Compound; Symmetry; Case; experiment; Functional; Remark; Result
MnCoNi; P3m1, no. 156; -; -; GGA-PBEsol; -; "unit cell dimension a 2.430 angstrom; cell length c 5.979 angstrom; density ρ 9.368 g/cc; mean nearest-neighbour (NN) spacing 2.390 angstrom; minimum distance between any two atoms 2.370 angstrom"
FePTe3; -; sheet; -; GGA-PBE; doubtful: the gap is so narrow that the bands may be crossed or inverted; calculated VBM–CBM gap 0.07 eV
(001) ScBN2 surface; C2/m, no. 12; slab thickness = 4.9 Å; -; GGA-PBE; -; vacuum work function 4.52 eV
(11-20) wurtzite MgSe surface; P6_3mc, no. 186; slab thickness = 6.3 Å; -; GGA-PBEsol; -; electron affinity (EA) 3.30 eV
LiC6; P6/mmm, no. 191; -; -; DFT-LDA; doubtful: it includes the strain energy of another functional's geometry; ΔEf -0.05 eV atom⁻¹
CdI2; R3m, no. 160; sheet, number of layers: 1; -; PBE+D3(BJ); -; "mean nearest-neighbour (NN) spacing 3.006 angstrom; thickness t measured between outermost atomic centres 3.483 angstrom; unit cell dimension a 4.243 angstrom"
NbWS4; Cm, no. 8; sheet, number of layers: 1; -; optB88-vdW; -; ΔEf -1.09 eV atom⁻¹
TiNiSi2; Pmmm, no. 47; Zn substituting for Ni (Zn_{Ni}), site fraction 1/8; -; DFT-LDA; doubtful: it includes the strain energy of another functional's geometry; substitution energy 0.79 eV
(100) NiCu surface; C2/m, no. 12; slab thickness = 4.0 Å; -; GGA-PBEsol; -; net magnetization 0.13 μB/atom
PdTe2; Pa-3, no. 205; -; PdTe2 (P-3m1): formation enthalpy -75.75 kJ/mol (298.15 K, solution calorimetry); GGA-PBEsol; -; ΔEf -0.34 eV atom⁻¹
GeSi2N4; Cc, no. 9; neutral vacancy on the Ge sublattice (V_{Ge}), 28-atom host supercell; -; GGA-PBEsol; -; "net spin magnetic moment per cell 4 μ_B; largest single-site spin moment (m_max) 0.463 μ_B"
In2SeS; P-3m1, no. 164; sheet, number of layers: 1; -; DFT-LDA; doubtful; electron affinity (EA) 4.51 eV
In4GaAs5; Cm, no. 8; N substituting for As (N_{As}) (site 1 of 5), site fraction 1/15; -; r²SCAN; -; "unit cell dimension a 7.279 angstrom; unit-cell edge length b 4.207 angstrom; cell length c 17.36 angstrom; mean distance between the dopant and its 4 nearest neighbours 2.237 angstrom; relative change in volume per atom -3.809 %"
Ta3Cu; Pm-3m; (111) surface, 9.3 Å film; -; GGA-PBE; doubtful: it includes the strain energy of another functional's geometry; E_surf 2.27 J/m^2
AlBN2; P3m1, no. 156; -; -; GGA-PBEsol; -; mean atomic volume 8.2 Å3/atom
TeSe; C2, no. 5; -; -; PET-OMAD-S+D3(BJ) (machine-learned potential); -; highest phonon frequency at q = 0 for the cell used in the calculation 187.5 cm⁻¹
(010) TaNb2C3 surface; Immm, no. 71; slab thickness = 8.9 Å; -; GGA-PBEsol; doubtful; electronic density of states near the Fermi level (within about 0.2 eV) 0.313 states/eV per atom
SiO2; I-4; -; SiO2 (quartz, P3121): band gap 9.0 eV (approximate); GGA-PBEsol; -; "calculated largest Eg near the Fermi energy 5.776 eV; calculated HOMO-LUMO energy gap ΔEHL 5.776 eV"
γ-GaSe; R3m; -; GaSe (phase not stated): formation enthalpy -38 kcal/mol (298 K); r2SCAN+D3(BJ); doubtful: it includes the strain energy of another functional's geometry; ΔEf -0.69 eV atom⁻¹
(100) PtGe2 surface; Pnnm, no. 58; slab thickness = 8.7 Å; -; GGA-PBE; -; E_surf 1.39 J/m^2
InAg3; I4/mmm, no. 139; -; InAg3 (Pm-3m): volume 17.79 Å³/atom (diffraction); SevenNet-0 (machine-learned potential); -; mean atomic volume 19.0 Å3/atom
WReS4; C2/m; sheet, 1 layer; -; r2SCAN+D3(BJ); -; cleaving energy 0.49 J/m^2
TiO2; Fd-3m, no. 227; F substituting for O (F_{O}), x_F = 25%; -; r²SCAN; doubtful; "net spin magnetic moment per cell 0.000 μ_B; largest single-site spin moment (m_max) 0.000 μ_B"
(010) SiGe surface; Pmm2, no. 25; 13.9 Å thick hydrogen-passivated film; -; DFT-LDA; -; VBM depth below vacuum 4.24 eV
TiVSiGe; Pm; Zn substituting for Ge, under -0.8% of biaxial strain in the (010) plane (on the ordered crystal's own axes), 1 in 6; -; GGA-PBEsol; -; substitution energy 0.35 eV
(111) fcc Ag surface; -; slab thickness = 12.0 Å; Ag (Fm-3m): mean surface energy 1.14 J/m² (crystal-vapour); PET-OMat-S (machine-learned potential); -; E_surf 0.69 J/m^2
4H-SnSe2; -; sheet, number of layers: 1; bulk SnSe2 (phase not stated): band gap 1.0 eV (indirect, bulk); HSE; -; calculated VBM–CBM gap 1.42 eV
NbW2Si6; C2/m, no. 12; -; -; PET-OMAD-S (machine-learned potential); -; "Voigt–Reuss–Hill shear modulus 148.3 GPa; isotropic Young's modulus in the Voigt–Reuss–Hill (VRH) scheme 355.2 GPa"
(100) orthorhombic PdSi surface; -; slab thickness = 8.4 Å; -; GGA-PBEsol; -; vacuum work function 4.77 eV
AlOCl; Pmmn, no. 59; sheet, number of layers: 1; -; r2SCAN+D3(BJ); -; electron affinity (EA) 1.26 eV
BaSrF2I2; R-3m, no. 166; -; -; GGA-PBEsol; -; "unit cell dimension a 4.261 angstrom; cell length c 36.15 angstrom"
(100) NbAs surface; I4_1md, no. 109; slab thickness = 3.4 Å; -; rev-vdW-DF2; doubtful: it includes the strain energy of another functional's geometry; E_surf 1.95 J/m^2